Computed values

MACE-MPA-0 (machine-learned potential) run on TiMo4Cu [F-43m] finished: bulk modulus B_0 = 154 GPa
PBEsol run on W5AlN6 [P3m1, #156] finished: bulk modulus B_0 = 296 GPa
r2SCAN run on Ag2NiSn [P4/nmm] finished: bulk modulus B_0 = 106 GPa
r2SCAN run on YTaN2O [Ima2, #46] finished: bulk modulus B_0 = 219 GPa
PBEsol run on Tl4CdHgS4 [P2/m] finished: bulk modulus B_0 = 20 GPa
SevenNet-0 (machine-learned potential) run on Ga2Al2B3N7 [Imm2] finished: bulk modulus B_0 = 254 GPa
PBEsol run on LuSbO3 [R3m, #160] finished: bulk modulus B_0 = 76 GPa
PET-OMat-S (machine-learned potential) run on ScAl3N4 [R3m], on the lattice of GaAl3N4 finished: bulk modulus B_0 = 215 GPa
PET-OMat-S (machine-learned potential) run on Pd3Fe [P63/mmc, #194] finished: bulk modulus B_0 = 147 GPa; vs lab value: Pd3Fe (atomically ordered cubic (Cu3Au type), Pm-3m): bulk modulus 183 GPa (high-pressure powder neutron diffraction)
PET-OMat-S (machine-learned potential) run on W2Ru5Al [Amm2], on the lattice of W2Ru5Co finished: bulk modulus B_0 = 314 GPa
HSE06 run on YbCl2 [Pnnm], on the lattice of YbBr2 finished: bulk modulus B_0 = 13 GPa
vdW-DF-C09 run on MnNi3S4 [P-43m, #215] finished: bulk modulus B_0 = 74 GPa